Q: What does an optimally tuned hybrid give for B5C2N5 (space group Cm)?
A: The theoretical E_gap is 3.20 eV.

Q: What does DFT-HSE06 give for K2TeO3 (space group P-3)?
A: The theoretical E_gap is 4.74 eV.

Q: What does DD-RSH-CAM with spin-orbit coupling give for AcVO4 (space group I41/amd)?
A: The theoretical E_gap is 6.44 eV.

Q: What does DFT-HSE06 give for K10NaLa9H2O18 (space group C2/m)?
A: The theoretical E_gap is 4.02 eV.

Q: What does DFT-HSE06 give for GdHf16V(CN2)9N18 (space group P3m1)?
A: The theoretical E_gap is 3.20 eV.

Q: What does DFT-HSE06 give for Ag4PbBi2CdCr16O56 (space group I4)?
A: The theoretical E_gap is 1.69 eV.

Task: estimate the DFT-HSE06 result for Li2Ru4Ga3 (space group I4/mmm).
Answer: theoretical E_gap 0.00 eV

Q: What does DFT-HSE06 give for Na5TaWS8 (space group P-4)?
A: The theoretical E_gap is 2.52 eV.

Q: What does DFT-r2SCAN give for CaAs2O6 (space group P-31m)?
A: The theoretical E_gap is 4.40 eV.

Q: What does DFT-HSE06 give for Ba4PtSe3 (space group I4/mmm)?
A: The theoretical E_gap is 2.74 eV.

Task: estimate the DFT-HSE06 result for K2S (dipotassium monosulfide) (space group Amm2).
Answer: theoretical E_gap 3.24 eV

Q: What does DFT-r2SCAN give for ordered Ag2HgGeSe1.5S2.5 (space group P1) (spin-restricted)?
A: The theoretical E_gap is 0.76 eV.

Q: What does GW (G0W0@r2SCAN) give for KMgBi (space group P4/nmm) (start: r²SCAN)?
A: The theoretical E_gap is 1.32 eV.
In the lab, KMgBi (P4/nmm) shows a band gap of 0.02 eV (single crystal, 5.2 K, scanning tunnelling spectroscopy).

Task: estimate the r2SCAN+rVV10 result for ordered AlGe0.75Si0.25SbO6 (space group Pmm2).
Answer: theoretical E_gap 2.97 eV

Q: What does DD-RSH-CAM with spin-orbit coupling give for Al7Te10 (space group R32)?
A: The theoretical E_gap is 2.28 eV.

Q: What does DFT-HSE06 give for ordered GeTe0.5Se0.5 (space group R3m)?
A: The theoretical E_gap is 0.54 eV.

Task: estimate the DFT-HSE06 result for 3R-WS2 (space group R3m).
Answer: theoretical E_gap 1.52 eV
Experimentally, it has an optical gap of 2.07 eV (3R).

Task: estimate the DFT-HSE06 result for Sc3AsS3 (space group Pm-3m).
Answer: theoretical E_gap 0.49 eV

Q: What does HSE06 with spin-orbit coupling give for HgBe2Te3 (space group Cc)?
A: The theoretical E_gap is 1.83 eV.

Q: What does DFT-r2SCAN give for FeNi2Pd3 (space group Cmmm)?
A: The theoretical E_gap is 0.00 eV.

Q: What does DFT-HSE06 give for BaSr2Mg6N6 (space group P-31m)?
A: The theoretical E_gap is 2.64 eV.

Q: What does HSE06+D3 give for W3Se5S (space group Cmc21)?
A: The theoretical E_gap is 1.17 eV.

Q: What does DFT-HSE06 give for LiCuSb2S4 (space group Pm)?
A: The theoretical E_gap is 1.27 eV.

Task: estimate the GW (G0W0@r2SCAN) result for CsAlF4 (space group P4/mbm).
Answer: theoretical E_gap 12.13 eV

Q: What does DD-RSH-CAM give for beta-anhydrous magnesium sulfate?
A: The theoretical E_gap is 10.85 eV.

Q: What does DFT-r2SCAN give for ZnNi6O8 (space group Fm-3m)?
A: The theoretical E_gap is 0.00 eV.

Task: estimate the DFT-HSE06 result for Nb2MoO8 (space group P1).
Answer: theoretical E_gap 3.48 eV

Task: estimate the DFT-r2SCAN result for BiIrSe (space group P213).
Answer: theoretical E_gap 0.79 eV

Q: What does DFT-r2SCAN give for BaSc3InO2 (space group P4/nmm)?
A: The theoretical E_gap is 0.00 eV.

Q: What does DFT-HSE06 give for MoAl2 (space group P6222)?
A: The theoretical E_gap is 0.00 eV.
Experiment gives MoAl2 (phase not stated) a band gap of 0 eV (metallic, no gap).

Task: estimate the DFT-HSE06 result for Ca2(O2)(OH)2 (space group R-3m).
Answer: theoretical E_gap 4.92 eV

Task: estimate the DFT-HSE06 result for Ba2MgH6 (space group Fm-3m).
Answer: theoretical E_gap 3.38 eV